Simulation summary

1. triclinic SrBaC4 [P-1, #2]: r2SCAN mean electronic relative permittivity 3.373, long-wavelength refractive index (mean over directions) 1.836
2. CsHSe [P21/m]: PBEsol mean electronic relative permittivity 3.198, long-wavelength refractive index (mean over directions) 1.788
3. zinc-blende CaO: r2SCAN mean electronic relative permittivity 3.087, long-wavelength refractive index (mean over directions) 1.757, birefringence (extraordinary less ordinary index) 0.000 [experiment: CaO (Fm-3m): refractive index = 1.837 (single crystal, at 589 nm, 298 K); CaO (NaCl type, Fm-3m): electronic permittivity = 3.28]
4. monoclinic YLaK2Te4 [P2/m, #10]: r²SCAN+D3(BJ)-ATM mean electronic relative permittivity 5.770, long-wavelength refractive index (mean over directions) 2.402
5. monoclinic HgAg2Cl2Br2 [C2, #5]: PBEsol (remark: doubtful) mean electronic relative permittivity 4.525, long-wavelength refractive index (mean over directions) 2.127
6. triclinic Al2AgCuS2Se2 [P1, #1]: PBEsol (remark: doubtful) mean electronic relative permittivity 7.270, long-wavelength refractive index (mean over directions) 2.696
7. YInCu2O4 [R-3m], 1 + 1 superlattice: PBEsol (remark: doubtful) mean electronic relative permittivity 5.383, long-wavelength refractive index (mean over directions) 2.320
8. tetragonal ScFr3F6 [I4/m, #87]: r²SCAN+D3(BJ) mean electronic relative permittivity 2.367, long-wavelength refractive index (mean over directions) 1.538, birefringence (extraordinary less ordinary index) 0.008
9. orthorhombic Ba2SeH2 [Fmmm, #69]: r2SCAN mean electronic relative permittivity 4.706, long-wavelength refractive index (mean over directions) 2.169
10. monoclinic Nb2NaKO6 [Pm, #6]: LDA mean electronic relative permittivity 5.476, long-wavelength refractive index (mean over directions) 2.340 [experiment: Nb2NaKO6 (alloy, Amm2): electronic permittivity = 4.8 (99% dense, 295 K, oscillator fit to infrared reflectivity and THz spectra); Na0.5K0.5NbO3 (alloy, Amm2): refractive index = 2.23 (film, at 670 nm, along c, 298 K, approximate value, waveguide refractometry)]
11. trigonal SnTlScBr6 [P312, #149], under uniaxial strain of -1.5% in the [1-100] direction: PBEsol mean electronic relative permittivity 4.693, long-wavelength refractive index (mean over directions) 2.166
12. ilmenite CdSnO3 [R-3], +1.2% biaxial strain in the (10-10) plane: PBEsol (remark: doubtful) mean electronic relative permittivity 5.044, long-wavelength refractive index (mean over directions) 2.246